Simulation summary

CuPt-type InGaAs₂, Si_Ga, under +0.8% of biaxial strain in the (0001) plane ({111} on the underlying cubic axes), 1 in 7 | PBE | a 4.257 Å | c 20.65 Å | mean distance between the dopant and its 4 nearest neighbours 2.472 Å | relative variation of the volume per atom -0.083 %
Sb₂AsPO₁₀ [C2, monoclinic], Mo_Sb, 1 in 4 | PBE | a 6.911 Å | b-axis lattice constant 8.446 Å | c 7.254 Å | mean distance between the dopant and its 6 nearest neighbours 1.972 Å | relative variation of the volume per atom 1.047 %
CdHg₂Te₃ (cadmium mercury telluride) [C2, monoclinic], Cl_Te (2-fold site), 8.33% Cl | PBE | a 7.978 Å | b-axis lattice constant 4.723 Å | c 10.55 Å | mean distance between the dopant and its 2 nearest neighbours 2.733 Å | relative variation of the volume per atom -3.281 %
MgCdZn₂O₄ (magnesium cadmium zinc oxide) [R3m, rhombohedral] | PBEsol | a 3.291 Å | c 32.85 Å
intermetallic Hf₅GaSn₃ [P6₃/mcm, hexagonal] | PBEsol | a 8.538 Å | c 5.754 Å [experiment: a = 8.556, c = 5.786 Å (single crystal, single-crystal X-ray diffraction)]
Mg3Pb3S5Se [P3m1], Ga substituting for Pb (site 3 of 3), 1 in 12 | PBEsol | a 3.906 Å | c 19.66 Å | mean distance between the dopant and its 6 nearest neighbours 2.816 Å | relative variation of the volume per atom -1.380 %
Ge3Si5 [P1], Bi substituting for Ge (site 1 of 3), 1 in 12 | PBE | a 3.960 Å | b-axis lattice constant 6.877 Å | c 6.885 Å | mean distance between the dopant and its 4 nearest neighbours 2.692 Å | relative variation of the volume per atom 1.875 %
Zr₃NbN₄ (zirconium niobium nitride) [I4/mmm, tetragonal] | PBE | a 4.542 Å | c 18.29 Å
rocksalt LiH, Mn_Li, 1 in 27 | PBE | a 4.003 Å | mean distance between the dopant and its 6 nearest neighbours 1.747 Å | relative variation of the volume per atom -1.617 %
intermetallic NaLi₆Sc [R3̄m, rhombohedral] | PBEsol | a 4.991 Å | c 24.66 Å | crystal density 1.026 g/cc | mean NN distance 2.985 Å | minimum interatomic distance 2.919 Å
intermetallic Mo₆IrCu [P4/mmm, tetragonal] | PBE | a 3.936 Å | c 7.822 Å
Si₄C₃Ge [I4̄2m, tetragonal], P_C (site 1 of 2), 1 in 12 | PBE | a 4.781 Å | c 9.271 Å | mean distance between the dopant and its 4 nearest neighbours 2.260 Å | relative variation of the volume per atom 3.087 %
intermetallic CoNiAl [P3m1, trigonal] | PBEsol | a 2.600 Å | c 5.845 Å
BeFeNiSi (beryllium iron nickel silicide), (110) slab, about 8 Å thick | PBEsol (remark: doubtful) | a 3.782 Å | b-axis lattice constant 5.348 Å | mean NN distance 2.280 Å | vertical distance between the top and bottom atoms 5.840 Å
intermetallic MgIn₃ [Pm3̄m, cubic] | PBE | a 4.661 Å [experiment: a = 4.6 Å (L1_2 (AuCu3 type))]
intermetallic CoCu₂ [Fm3̄m, cubic] | PBEsol | a 5.412 Å | crystal density 7.793 g/cc | mean NN distance 2.344 Å | minimum interatomic distance 2.344 Å
YNbO₄ (yttrium niobium oxide) [P2/c, monoclinic] | PBEsol | a 5.090 Å | b-axis lattice constant 5.394 Å | c 5.281 Å
orthorhombic InS | PBEsol | a 4.370 Å | b-axis lattice constant 10.66 Å | c 3.941 Å | crystal density 5.316 g/cc | mean NN distance 2.514 Å | minimum interatomic distance 2.514 Å [experiment: a = 4.443, b = 10.642, c = 3.94 Å (diffraction, on the paper's own axes), density 5.2 g/cm³ (orthorhombic, 298 K)]
Si4GeSn3 [R3m], Al substituting for Si (site 3 of 4), 25% Al | PBEsol | a 4.122 Å | c 42.40 Å | mean distance between the dopant and its 4 nearest neighbours 2.678 Å | relative variation of the volume per atom 1.800 %
TiO₂ (titanium oxide) [I4/mmm, tetragonal], In_Ti, 12.5% In | LDA | a 8.681 Å | c 3.788 Å | mean distance between the dopant and its 4 nearest neighbours 2.027 Å | relative variation of the volume per atom 3.639 %
In2AlP2Sb [Imm2] | PBEsol | a 4.191 Å | b-axis lattice constant 4.233 Å | c 17.87 Å
PbSnSSe [P3m1, trigonal] | PBEsol | a 4.072 Å | c 7.466 Å | crystal density 6.766 g/cc | mean NN distance 2.861 Å | minimum interatomic distance 2.847 Å
TiTaNb₂C₂ (titanium tantalum niobium carbide) [P3m1, trigonal], Hf_Ta, 1 in 4 | PBEsol | a 3.091 Å | c 9.850 Å | mean distance between the dopant and its 3 nearest neighbours 2.240 Å | relative variation of the volume per atom 0.897 %
HfSSe [P3m1, trigonal] | PBE+D3(BJ) | a 3.655 Å | c 29.62 Å